Crystal, Symmetry, System, Functional, Atomic volume [A^3/atom], measured
C16H6Cl2N4, P21/c, at 1.5 GPa, HSE06+D3(BJ), 10.3, "C16H6Cl2N4 (P21/c) at ambient pressure: volume = 11.69 Å³/atom (296 K, diffraction)"
In7P5Sb2, No. 160, -, SevenNet-0 (machine-learned potential), 29.1, -
Co4Pt5, No. 139, -, r²SCAN, 13.6, -
VCo2PdN, No. 123, -, r²SCAN, 11.3, -
Y2NiCu, No. 11, -, r²SCAN, 20.7, -
Mo4IrCoSi2, No. 115, -, DFT-LDA, 13.4, -
LuCuP2, No. 129, -, r2SCAN+SOC, 16.0, -
W3CP, No. 63, -, GGA-PBEsol, 12.7, -
HfGeN2O, No. 9, -, HSE, 17.0, -
AuPd2CuSn2, No. 156, [1-100] axis strained uniaxially by +0.5%, PET-OMat-S (machine-learned potential), 17.6, -
C27H22N2O, No. 2, at 1 gigapascals, rVV10, 8.4, "C27H22N2O (P-1) at ambient pressure: volume = 9.21 Å³/atom (110 K, diffraction)"
Co3GaC, No. 221, -, MACE-MPA-0 (machine-learned potential), 10.4, -
Ca2Ni4AgBi3, No. 115, -, DFT-LDA, 19.5, -
Mg3Hg3Se5Te, No. 156, -, SG4, 28.5, -
VRh2Ga, No. 139, -, GGA-PBEsol, 13.4, -
K4CuAgSbBi, No. 8, -, r²SCAN, 34.1, -
F, No. 139, -, optB88-vdW, 10.6, -
Ir2NbGe2, No. 139, -, vdW-DF2, 17.9, -
Ba3NbFe2S9, P-3m1, -, r²SCAN, 22.2, -
Ti5Ni6Al, No. 71, -, MACE-MPA-0 (machine-learned potential), 13.5, -
Ta2Nb2C5, No. 8, -1.2% biaxial strain parallel to (001), r²SCAN, 11.9, -
VNbO5, P4/nmm, +0.75% uniaxial strain along [100], optB88-vdW, 13.4, -
Pb5TeSe4, C2/m, at 3 GPa, SOGGA, 27.5, -
AgIn3Sb2Se2, P-4m2, -, SG4, 30.8, -